cubic VMg4N4 (P-43m), (110)-layered antiferromagnetic order by PBEsol => largest on-site spin moment 0.826 μ_B, ΔE with respect to the FM-initialized state 52.77 meV per V atom
MgO, (111)-plane biaxial strain: +3% by r2SCAN => average volume per atom 9.8 A^3/atom; vs experiment: unstrained MgO (Fm-3m): volume 9.35 Å³/atom (300 K, diffraction)
TiV2NbO8 (Pm) by PBEsol => net magnetization 0.21 Bohr magnetons per atom
wurtzite InSb (P6_3mc), (0001) in-plane biaxial strain of -1.5%, no out-of-plane cell relaxation by PET-OMAD-S+D3(BJ) (machine-learned potential) => lowest optical phonon frequency at Γ (imaginary shown as negative) 26.77 cm-1
tetragonal SnInTe2 (P4/mmm), (001)-plane biaxial strain: -0.5% by LDA => electronic DOS in a window of about ±0.2 eV centered on the Fermi energy 0.411 states/eV per atom, average band velocity magnitude at EF 6.195 10⁵ m/s, energy difference ΔE with respect to the unstrained lattice 0.570 meV per atom, mean biaxial stress (tension positive) -0.478 GPa
ScBN2 (Cm), +1% biaxial strain in the (001) plane by PBE => me* 0.88 m₀
trigonal ordered Zn0.5Mg0.5GaGe (P3m1) by PBEsol => electronic DOS in a window of about ±0.2 eV centered on the Fermi energy 0.334 states/eV per atom
monoclinic SbSeS (C2/m), under an applied pressure of 1.5 GPa by PBE+D3(BJ) => average volume per atom 23.1 A^3/atom